Calculated properties

hexagonal monostrontium ruthenate (space group P63mc, #186) by HSE -> V/N 14 Å^3/atom; vs experimental value: SrRuO3 (Pnma): volume 12.08 Å³/atom (diffraction)